{"compound": "rhombohedral CdCl2 (cadmium chloride)", "space_group": "R-3m, no. 166", "method": "HSE06@PBE", "computed smallest direct gap [eV]": 4.920, "experimental value": "band gap = 6.4 eV (single crystal, near-normal-incidence reflectance)"}
{"compound": "tetragonal InBN2", "space_group": "P-4m2, no. 115", "method": "SCAN", "volume [Å³/atom]": 10.0}
{"compound": "wurtzite boron nitride", "method": "GFN1-xTB (tight binding)", "hole mass (harmonic mean over directions) [m_e]": 0.974}
{"compound": "L12 TiRh3", "method": "PET-OMAD-S (machine-learned potential)", "remark": "without LO-TO splitting", "top optical phonon [cm-1]": 222}
{"compound": "3C-silicon carbide", "space_group": "F-43m, no. 216", "system": "pressure: 8 GPa", "method": "PBEsol", "computed smallest direct gap [eV]": 4.494, "experimental value": "SiC (cubic, F-43m) at ambient pressure: smallest direct gap = 6.0 eV (300 K)"}
{"compound": "hexagonal Nb2SiAs", "space_group": "P63/mmc, no. 194", "method": "PBEsol", "elastic constant C33 [GPa]": 255.9, "elastic constant C44 [GPa]": 152.7, "Poisson's ratio (Hill average)": 0.280, "longitudinal speed of sound in a polycrystal [km/s]": 6.292, "transverse speed of sound in a polycrystal [km/s]": 3.478, "elastic Debye temperature [K]": 447.6}
{"compound": "tetragonal TaW2", "space_group": "I4/mmm, no. 139", "method": "PBEsol", "resistivity times mean free path, ρλ (in the basal plane) [10⁻¹⁶ Ω m²]": 9.191, "resistivity times mean free path, ρλ (along c) [10⁻¹⁶ Ω m²]": 10.69}
{"compound": "cubic TaNbMo2", "space_group": "Fm-3m, no. 225", "method": "PET-OMat-S (machine-learned potential)", "shear modulus (Hill average) [GPa]": 57.27, "Young's modulus (Hill average) [GPa]": 157.9, "elastic constant C11 [GPa]": 342.5, "elastic constant C12 [GPa]": 154.3, "elastic constant C44 [GPa]": 40.58, "Poisson's ratio (Hill average)": 0.379}
{"compound": "SnGeSSe", "space_group": "R3m", "method": "HSE06", "computed smallest direct gap [eV]": 0.355}
{"compound": "HfNiSi", "space_group": "F-43m", "method": "SCAN", "remark": "without LO-TO splitting", "top optical phonon [cm-1]": 311}
{"compound": "sphalerite-type cadmium selenide", "system": "ε_biax = +2.4% in the (111) plane, all other strains zero", "method": "Stillinger-Weber (force field)", "energy relative to the unstrained cell [meV/atom]": 12.54, "mean in-plane stress, positive in tension [GPa]": 2.896}
{"compound": "niningerite (magnesium sulfide)", "method": "PBEsol", "computed band gap [eV]": 2.74}
{"compound": "calcite-type magnesium carbonate", "method": "PBE", "computed band gap [eV]": 5.07}
{"compound": "zinc-blende ZnS", "space_group": "F-43m, no. 216", "system": "-2% isotropic strain within the (001) plane", "method": "PBEsol", "volume [Å³/atom]": 18.8, "experimental value": "unstrained ZnS (F-43m): volume = 19.84 Å³/atom (diffraction)"}
{"compound": "tetragonal Ba (barium)", "space_group": "I4/mmm, no. 139", "method": "PBEsol", "density [g/cm³]": 3.919, "mean distance to the nearest neighbour [Å]": 4.228, "lattice constant a [Å]": 4.877, "lattice constant c [Å]": 4.892, "shortest distance from Ba to another atom [Å]": 4.228, "experimental value": "Ba (Im-3m): density = 3.65 g/cm³ (293 K)"}
{"compound": "hcp zinc", "system": "pressure: 5 GPa", "method": "r²SCAN", "phonon-limited resistivity at 300 K [μΩ cm]": 4.9, "experimental value": "Zn (hcp, P63/mmc) at ambient pressure: resistivity = 5.92 μΩ cm (293 K)"}
{"compound": "Nb2CSn MAX phase", "space_group": "P63/mmc", "method": "PBE", "density of states within about 0.2 eV of the Fermi level [states/eV per atom]": 0.416}
{"compound": "delafossite LaCuO2", "method": "HSE06", "computed smallest direct gap [eV]": 3.982}
{"compound": "KTaO3", "space_group": "Pm-3m", "system": "-2% biaxial strain in the (001) plane", "method": "PW91", "volume [Å³/atom]": 12.6, "experimental value": "unstrained KTaO3 (Pm-3m): volume = 12.69 Å³/atom (298 K, diffraction)"}
{"compound": "defect chalcopyrite zinc gallium telluride", "method": "PBEsol", "volume [Å³/atom]": 29.6}
{"compound": "rhombohedral PtAl", "space_group": "R-3m, no. 166", "method": "PBEsol", "density [g/cm³]": 12.56, "mean distance to the nearest neighbour [Å]": 2.622, "lattice constant a [Å]": 2.897, "lattice constant c [Å]": 12.12, "mean distance from the Al site to its 12 nearest neighbours [Å]": 2.760, "experimental value": "PtAl (P213): density = 12.8 g/cm³ (X-ray)"}
{"compound": "cubic Be2C (beryllium carbide)", "space_group": "Fm-3m, no. 225", "system": "pressure: 15 GPa", "method": "PBEsol", "lowest optical phonon at the zone centre (negative if imaginary) [cm⁻¹]": 734.8, "mean lattice thermal conductivity at 300 K [W/(m K)]": 159.0, "mean lattice thermal conductivity at 300 K with a single isotope of each element [W/(m K)]": 161.7, "experimental value": "Be2C (Fm-3m) at ambient pressure: thermal conductivity = 0.209 W/(cm K) (298 to 898 K)"}
{"compound": "ZrTiN", "space_group": "P4/nmm", "method": "PBE", "remark": "doubtful: it includes the strain energy of another functional's geometry", "energy of formation [eV/atom]": -1.17}
{"compound": "rock-salt strontium telluride", "space_group": "Fm-3m, no. 225", "system": "+0.8% isotropic strain within the (001) plane", "method": "PET-OMat-S (machine-learned potential)", "energy relative to the unstrained cell [meV/atom]": 1.232, "mean in-plane stress, positive in tension [GPa]": 0.636}
{"compound": "cubic Na2Se (sodium selenide)", "space_group": "Fm-3m, no. 225", "system": "lattice fixed to that of Na2S", "method": "GW (G0W0 from PBEsol)", "computed band gap [eV]": 4.00}
{"compound": "tetragonal WGeSi", "space_group": "I4mm, no. 107", "method": "PBEsol", "energy of formation [eV/atom]": -0.22}
{"compound": "tetragonal YB2 (yttrium diboride)", "space_group": "I4/mmm, no. 139", "method": "PBE", "volume [Å³/atom]": 15.6, "experimental value": "YB2 (P6/mmm): volume = 11.98 Å³/atom (diffraction)"}
{"compound": "trigonal Al2PSb", "space_group": "P3m1, no. 156", "system": "-1.5% isotropic strain within the (0001) plane", "method": "PBEsol", "lattice constant a [Å]": 4.034, "lattice constant c [Å]": 6.824, "density [g/cm³]": 3.570, "mean distance to the nearest neighbour [Å]": 2.439, "shortest distance from Al to its first shell of neighbours [Å]": 2.376, "longest distance from Al to its first shell of neighbours [Å]": 2.658}
{"compound": "vacancy-ordered double perovskite Cs2SnCl6", "space_group": "Fm-3m", "system": "-0.5% biaxial strain in the (001) plane", "method": "r²SCAN", "remark": "doubtful", "hole mass (harmonic mean over directions) [m_e]": 1.848}
{"compound": "wurtzite SiGe", "system": "+2.4% isotropic strain within the (0001) plane", "method": "r²SCAN", "energy relative to the unstrained cell [meV/atom]": 15.42, "mean in-plane stress, positive in tension [GPa]": 4.752}
{"compound": "trigonal ScAlN2", "space_group": "P3m1, no. 156", "method": "RPBE", "volume [Å³/atom]": 12.8}
{"compound": "trigonal HfSiC2", "space_group": "P3m1, no. 156", "system": "+0.8% isotropic strain within the (0001) plane", "method": "HSE06@PBE", "computed band gap [eV]": 2.10}